ordered W0.5Mo0.5Se2 (space group P-3m1) was studied in rev-vdW-DF2, where its crystallographic density Dx equals 8.018 g/cm^3, its mean NN distance equals 2.543 Å, its a-axis lattice constant equals 3.303 Å, its lattice parameter c equals 26.12 Å and its Se-site bond length averaged over the 3 nearest neighbours equals 2.543 Å.
Cs1 F3 Mo1 (space group Pm-3m) was studied in GGA-PBEsol, where its crystallographic density Dx equals 6.048 g/cm^3, its mean NN distance equals 2.318 Å, its a-axis lattice constant equals 4.282 Å and its Mo-site bond length averaged over the 6 nearest neighbours equals 2.141 Å.
LN (LiNbO3) (space group Cmcm) was studied in GGA-PBEsol, where its crystallographic density Dx equals 3.542 g/cm^3, its mean NN distance equals 1.897 Å, its a-axis lattice constant equals 6.539 Å, its cell length b equals 7.543 Å, its lattice parameter c equals 5.621 Å and its shortest distance between niobium and a neighbouring atom equals 1.777 Å. In the lab, LiNbO3 (point group 3m, R3c) shows a density of 4.7 g/cm³ (single crystal).
Within r2SCAN meta-GGA, ordered AlTe0.5Se0.5 (space group P4/mmm) is found to have a crystallographic density Dx of 5.178 g/cm^3, a mean NN distance of 2.964 Å, an a-axis lattice constant of 3.458 Å, a lattice parameter c of 6.987 Å and an Al-site bond length averaged over the 13 nearest neighbours of 3.160 Å.
Mn1 Nb1 P2 (space group P-3m1) was studied in GGA-PBE, where its crystallographic density Dx equals 6.035 g/cm^3, its mean NN distance equals 2.395 Å, its a-axis lattice constant equals 3.315 Å, its lattice parameter c equals 6.064 Å and its P-site bond length averaged over the 6 nearest neighbours equals 2.445 Å.
ordered Hf0.5Ti0.5Te2 (space group P-4m2) was studied in r2SCAN meta-GGA, where its crystallographic density Dx equals 7.057 g/cm^3, its mean NN distance equals 2.846 Å, its a-axis lattice constant equals 4.916 Å, its lattice parameter c equals 7.175 Å and its mean radius of the first coordination shell around the tellurium site equals 3.270 Å.
Within r2SCAN meta-GGA, Ge1 Hf2 O8 Zr1 (space group Cmmm) is found to have a crystallographic density Dx of 7.655 g/cm^3, a mean NN distance of 1.984 Å, an a-axis lattice constant of 6.680 Å, a cell length b of 6.686 Å, a lattice parameter c of 6.303 Å and a Ge-site bond length averaged over the 6 nearest neighbours of 1.928 Å.
Within r2SCAN meta-GGA, Ga3AlN4 (space group Pm) is found to have a crystallographic density Dx of 5.449 g/cm^3, a mean NN distance of 1.916 Å, an a-axis lattice constant of 5.139 Å, a cell length b of 3.163 Å, a lattice parameter c of 5.477 Å and a conventional unit-cell parameter β of 90.04 degrees.
Bi1 Cs1 O6 Ti2 (space group P4/mmm) was studied in GGA-PBE, where its crystallographic density Dx equals 6.909 g/cm^3, its mean NN distance equals 2.142 Å, its a-axis lattice constant equals 4.046 Å, its lattice parameter c equals 7.834 Å and its Bi-site bond length averaged over the 12 nearest neighbours equals 2.716 Å.
Within GGA-PBE, C1 Cr2 Mn2 (space group P4/mmm) is found to have a crystallographic density Dx of 7.132 g/cm^3, a mean NN distance of 2.023 Å, an a-axis lattice constant of 3.722 Å, a lattice parameter c of 3.797 Å and a Mn-site bond length averaged over the 2 nearest neighbours of 1.861 Å.
Co1 Lu2 O6 Ti1 (space group Fm-3m) was studied in GGA-PBEsol, where its crystallographic density Dx equals 8.705 g/cm^3, its mean NN distance equals 2.021 Å, its a-axis lattice constant equals 7.499 Å and its Lu-site bond length averaged over the 12 nearest neighbours equals 2.651 Å.
Within GGA-PBEsol, O8 Si3 Zr1 (space group C2/m) is found to have a crystallographic density Dx of 4.682 g/cm^3, a mean NN distance of 1.809 Å, an a-axis lattice constant of 8.556 Å, a cell length b of 5.774 Å, a lattice parameter c of 4.362 Å and a conventional unit-cell parameter β of 92.73 degrees.
Within GGA-PBE, Zr4Co7Ge6 (space group Im-3m) (-3% uniaxial strain along [001]) is found to have a crystallographic density Dx of 8.333 g/cm^3, a mean NN distance of 2.493 Å, a minimum first-shell coordination distance d_min of Ge of 2.393 Å, a longest center-to-vertex distance in the Ge coordination polyhedron of 2.878 Å and a strain averaged over the two transverse directions of 0.893 %.
Within r2SCAN meta-GGA, ScRuGe2 (space group Fm-3m) is found to have a crystallographic density Dx of 7.655 g/cm^3, a mean NN distance of 2.738 Å, an a-axis lattice constant of 6.323 Å and a Ge-site bond length averaged over the 8 nearest neighbours of 2.738 Å.
Al2 C1 Hf1 N2 (space group I4/mmm) was studied in GGA-PBEsol, where its crystallographic density Dx equals 7.506 g/cm^3, its mean NN distance equals 1.992 Å, its a-axis lattice constant equals 3.117 Å, its lattice parameter c equals 12.41 Å and its Al-site bond length averaged over the 6 nearest neighbours equals 2.141 Å.
Within GGA-PBEsol, Al2 In1 Sb4 Sc1 (space group Pmm2) is found to have a crystallographic density Dx of 4.547 g/cm^3, a mean NN distance of 2.715 Å, an a-axis lattice constant of 4.454 Å, a cell length b of 8.841 Å, a lattice parameter c of 6.500 Å and a Sc-site bond length averaged over the 4 nearest neighbours of 2.821 Å.
ordered AlP0.5As0.25Sb0.25 (space group Pmm2) was studied in GGA-PBEsol, where its crystallographic density Dx equals 3.301 g/cm^3, its mean NN distance equals 2.434 Å, its a-axis lattice constant equals 4.024 Å, its cell length b equals 8.061 Å, its lattice parameter c equals 5.685 Å and its Al-site bond length averaged over the 4 nearest neighbours equals 2.468 Å.
Within GGA-PBEsol, germanium(IV) nitride (Ge3N4) (space group I-43d) is found to have a crystallographic density Dx of 5.766 g/cm^3, a mean NN distance of 1.848 Å, an a-axis lattice constant of 6.808 Å and a Ge-site bond length averaged over the 4 nearest neighbours of 1.848 Å. In the lab, Ge3N4 (rhombohedral, R-3) shows a density of 5.25 g/cm³ (pycnometry).
Within GGA-PBE, Al2 Co1 Ni1 (space group P4/mmm) is found to have a crystallographic density Dx of 5.962 g/cm^3, a mean NN distance of 2.488 Å, an a-axis lattice constant of 2.898 Å and an Al-site bond length averaged over the 14 nearest neighbours of 2.660 Å.
C3 Ti2 W1 (space group I4/mmm) was studied in GGA-PBE, where its crystallographic density Dx equals 8.541 g/cm^3, its mean NN distance equals 2.151 Å, its a-axis lattice constant equals 3.075 Å, its lattice parameter c equals 12.97 Å and its Ti-site bond length averaged over the 6 nearest neighbours equals 2.172 Å.
Within GGA-PBEsol, barium manganite (BaMnO3) (space group P6_3mc) (spins alternating (0001) planes) is found to have a crystallographic density Dx of 6.098 g/cm^3 and a mean NN distance of 2.078 Å. In the lab, BaMnO3 (α, BaNiO3 type, P63mc) shows a density of 6.06 g/cm³ (pycnometry).
MgGaCH (space group P4/mmm) was studied in GGA-PBEsol, where its crystallographic density Dx equals 4.225 g/cm^3, its mean NN distance equals 2.188 Å, its a-axis lattice constant equals 3.095 Å, its lattice parameter c equals 4.393 Å and its Ga-site bond length averaged over the 6 nearest neighbours equals 2.191 Å.
Within GGA-PBEsol, HfPtNi2Si4 (space group Pm) is found to have a crystallographic density Dx of 9.023 g/cm^3, a mean NN distance of 2.347 Å, an a-axis lattice constant of 4.997 Å, a cell length b of 3.518 Å, a lattice parameter c of 6.335 Å and a conventional unit-cell parameter β of 94.35 degrees.
Within GGA-PBEsol, Cu2 Mn3 Pt1 Sb3 (space group P3m1) is found to have a crystallographic density Dx of 8.533 g/cm^3, a mean NN distance of 2.596 Å, an a-axis lattice constant of 4.278 Å, a lattice parameter c of 10.46 Å and a Cu-site bond length averaged over the 8 nearest neighbours of 2.603 Å.
Within GGA-PBE, PbSnPBi (space group R3m) is found to have a crystallographic density Dx of 6.710 g/cm^3, a mean NN distance of 2.805 Å, an a-axis lattice constant of 4.875 Å, a lattice parameter c of 20.41 Å and a P-site bond length averaged over the 4 nearest neighbours of 2.782 Å.
rubidium hexafluoroantimonate (RbSbF6) (space group R-3) was studied in GGA-PBEsol, where its crystallographic density Dx equals 4.044 g/cm^3, its mean NN distance equals 2.041 Å, its a-axis lattice constant equals 7.684 Å and its Rb-site bond length averaged over the 12 nearest neighbours equals 3.053 Å. When it is measured, a = 7.67 Å (single crystal, single-crystal X-ray diffraction).
Ge2 Si1 (space group Fm-3m) was studied in GGA-PBE, where its crystallographic density Dx equals 4.785 g/cm^3, its mean NN distance equals 2.693 Å, its a-axis lattice constant equals 6.220 Å and its Ge-site bond length averaged over the 10 nearest neighbours equals 2.943 Å.
Ag1 Li2 Sb1 (space group Fm-3m) was studied in DFT-LDA, where its crystallographic density Dx equals 6.260 g/cm^3, its mean NN distance equals 2.758 Å, its a-axis lattice constant equals 6.369 Å and its Sb-site bond length averaged over the 8 nearest neighbours equals 2.758 Å.
Within r2SCAN meta-GGA, BAlAs2 (space group Pmn21) is found to have a crystallographic density Dx of 4.335 g/cm^3, a mean NN distance of 2.168 Å, an a-axis lattice constant of 3.662 Å, a cell length b of 7.507 Å, a lattice parameter c of 5.229 Å and a B-site bond length averaged over the 4 nearest neighbours of 2.138 Å.
Al3 Co3 Ti1 W1 (space group R-3m) was studied in r2SCAN meta-GGA, where its crystallographic density Dx equals 7.555 g/cm^3, its mean NN distance equals 2.615 Å, its a-axis lattice constant equals 5.453 Å, its lattice parameter c equals 12.53 Å and its W-site bond length averaged over the 12 nearest neighbours equals 2.671 Å.
Within r2SCAN meta-GGA, hexagonal potassium antimonide is found to have a crystallographic density Dx of 2.307 g/cm^3, a mean NN distance of 3.545 Å, an a-axis lattice constant of 6.074 Å, a lattice parameter c of 10.77 Å and a mean radius of the first coordination shell around the potassium site of 3.854 Å. In the lab, it shows a density of 2.35 g/cm³ (Na3As type) and a = 6.037 Å.
Within GGA-PBE, Br4 Cd3 F2 (space group I4/mmm) is found to have a crystallographic density Dx of 4.067 g/cm^3, a mean NN distance of 2.451 Å, an a-axis lattice constant of 8.117 Å, a lattice parameter c of 8.613 Å and a mean radius of the first coordination shell around the cadmium site of 2.421 Å.